Ba3Ho4O9 (R32); DFT (PBEsol); atomic volume: 16.5 Å³ per atom; vs measured: Ba3Ho4O9 (R3): volume = 16.86 Å³/atom (diffraction)
Mn2Ga (P6/mmm); DFT (PBE); atomic volume: 13.1 Å³ per atom
Rb2CuAuCl6 (I4/mmm); r2SCAN+D3; atomic volume: 25.8 Å³ per atom
Fe2Ga3 (P4/m); DFT (r2SCAN); atomic volume: 13.2 Å³ per atom
Ba2Ni3F12 (P-1); r2SCAN+U; atomic volume: 14.0 Å³ per atom
Cr3TiO6 (P1); r2SCAN+rVV10; atomic volume: 9.8 Å³ per atom
LiFeO2 (C2/c); DFT (r2SCAN); atomic volume: 8.9 Å³ per atom
Mg2Ir2Ge (C2/c); DFT (r2SCAN); atomic volume: 17.6 Å³ per atom
VRu2Pd (P6_3/mmc); DFT (r2SCAN); atomic volume: 14.0 Å³ per atom
Mg4Ni2PtO8 (I4/mmm); r2SCAN+U; atomic volume: 10.1 Å³ per atom
ordered Ga0.5Al0.5S (P2_12_12_1); DFT (r2SCAN); atomic volume: 22.8 Å³ per atom
BaNdON (P2_1/c); DFT (PBE); atomic volume: 22.4 Å³ per atom